First-principles data

formula & symmetry & system & experimental value & functional & remark & result \\
\hline
Ti$_3$HfCN$_3$ & Amm2, #38 & under biaxial strain of +0.75% in the (100) plane & - & DFT (PBE) & - & mean atomic volume 10.5 Å³/atom \\
manganese disulfide (MnS$_2$) & Fd$\bar{3}$m, #227 & ε = +1.5% along [111], all other strain components zero & - & DFT (PBEsol) & - & mean nearest-neighbour (NN) spacing 2.307 Å; minimum distance from Mn to its nearest neighbors 2.304 Å; longest Mn–neighbour distance in the first coordination sphere 2.312 Å \\
V$_2$MoRu & Fm$\bar{3}$m, #225 & at 6 GPa & - & DFT (r2SCAN) & doubtful & mean carrier speed at the Fermi energy 3.133 10⁵ m/s \\
Pd$_4$Ni$_3$ & R$\bar{3}$m, #166 & antiferromagnetic order between adjacent (11$\bar{2}$0) planes & - & PW91 & - & highest spin moment of any atom 0.754 μ_B \\
cubic Laves phase ScIr$_2$ & - & under biaxial strain of -0.8% in the (110) plane & - & MACE-MPA-0 (machine-learned potential) & - & elastic strain energy 2.306 meV/atom; mean in-plane normal stress in the tension-positive convention -2.796 GPa \\
HfZrCl8 & P2 & +1% biaxial strain in the (100) plane & - & DFT (LDA) & doubtful & hole eff. mass (directional harmonic avg.) 1.905 mₑ \\
SrHfO3 & R3m & on the lattice of SrTiO3 & - & WC & doubtful & hole eff. mass (directional harmonic avg.) 0.558 mₑ \\
V$_2$Cu$_5$O$_6$ & P1, #1 & - & - & PBE+U & - & highest spin moment of any atom 1.880 μ_B \\
SnSi4Ge11 & Pm & +2% biaxial strain in the (010) plane & - & hybrid DFT (HSE06) & - & theoretical band gap E$_g$ 0.48 eV \\
TiNb$_7$N$_8$ & Cmmm, #65 & - & - & DFT (r2SCAN) & - & mean atomic volume 10.6 Å³/atom \\
Ag$_2$BeSiO$_4$ & Pc, #7 & - & - & DFT (PBEsol) & - & conduction-band effective mass 0.43 mₑ \\
In$_6$Al$_2$N$_7$As & Cm, #8 & under +1.12% shear between [001] and [010] & - & DFT (PBE) & - & mean nearest-neighbour (NN) spacing 2.100 Å; minimum distance from As to its nearest neighbors 2.498 Å; longest As–neighbour distance in the first coordination sphere 2.568 Å \\
In$_2$Ga$_2$AlN$_5$ & C222$_1$, #20 & -0.5% axial strain in the [010] direction & - & AM05 & - & conduction-band effective mass 0.11 mₑ \\
ilmenite-type LiAsO3 & R-3 & -1.6% biaxial strain in the (0001) plane & - & HSE06@PBE & - & theoretical direct band gap 6.108 eV \\
HfNb2N3 & P-3m1 & - & - & WC & - & mean density of states in a window of roughly ±0.2 eV centred on E$_F$ 0.424 states/eV per atom \\
PbHgSeTe & R3m, #160 & - & - & DFT (LDA) & - & mean atomic volume 27.2 Å³/atom \\
InAl$_2$P$_2$As & Imm2, #44 & - & - & HSE06@PBE & - & theoretical band gap E$_g$ 2.04 eV \\
Na$_3$Cl$_2$I & P$\bar{3}$m1, #164 & ε$_{biax}$ = +2.4% in the (0001) plane, all other strains zero & - & HSE06@PBE & - & theoretical direct band gap 3.879 eV \\
BaPtP & P2$_1$3, #198 & - & - & DFT (r2SCAN) & - & mean density of states in a window of roughly ±0.4 eV centred on E$_F$ 0.385 states/eV per atom \\
CdCl2 & R-3m & -0.75% biaxial strain in the (0001) plane & unstrained CdCl2 (R-3m): density 4.05 g/cm³ (298 K); unstrained CdCl2 (hexagonal, R-3m): a = 3.854, c = 17.46 Å & r2SCAN+D3(BJ) & - & a 3.813 Å; c-axis lattice parameter 17.50 Å; crystal density 4.143 g/cm^3; mean nearest-neighbour (NN) spacing 2.637 Å; minimum distance from Cl to its nearest neighbors 2.637 Å; longest Cl–neighbour distance in the first coordination sphere 2.637 Å \\
Cd3Zn2S3Se2 & R3m & - & - & Stillinger-Weber (force field) & - & mean atomic volume 24.0 Å³/atom \\
orthorhombic magnesium silicon nitride & - & under biaxial strain of +1% in the (010) plane & MgSiN2 (Pna21): smallest direct gap 6.35 eV (film, optical transmittance) & HSE06+D4 & - & theoretical direct band gap 5.801 eV \\
HfTiSe$_4$ & P2$_1$/c, #14 & at 6 GPa & - & MACE-MPA-0 (machine-learned potential) & - & enthalpy relative to the R$\bar{3}$m phase -70.16 meV/atom \\
CuTiN$_2$ & P6$_3$/mmc, #194 & - & - & PET-OMat-S (machine-learned potential) & - & E$_{form}$ -0.32 eV per atom \\
GeSn$_8$C & Imm2, #44 & - & - & DFT (PBEsol) & - & mean density of states in a window of roughly ±0.2 eV centred on E$_F$ 0.203 states/eV per atom \\
FeMnNi & Fmm2 & - & - & DFT (PBEsol) & doubtful: it includes the strain energy of another functional's geometry & E$_{form}$ 0.03 eV per atom \\
Fe3Ni2 & C2/m & +2.4% biaxial strain in the (100) plane, other dimensions held & - & EAM (force field) & doubtful: this method may have relaxed the cell to another structure than the given one & elastic strain energy 16.82 meV/atom; mean in-plane normal stress in the tension-positive convention 9.648 GPa \\
TiCrC & P3m1, #156 & - & - & DFT (PBE) & - & magnetic moment per atom 0.15 μB per atom \\
Tb5Fe6Pb18 & F-43m & - & - & DFT (PBE) & - & E$_{form}$ 0.01 eV per atom \\
AuPb$_4$ & Ccce, #68 & under +3% shear between [100] and [001] & - & DFT (PBEsol) & - & theoretical band gap E$_g$ 0.00 eV \\
hexagonal diamond (carbon) & - & under biaxial strain of -1% in the (0001) plane & - & DFT (PBEsol) & doubtful & lowest optical phonon frequency at Γ (imaginary shown as negative) 535.6 cm-1 \\
AlBAs2 & R3m & - & - & DFT (LDA) & - & B$_0$ 94 GPa \\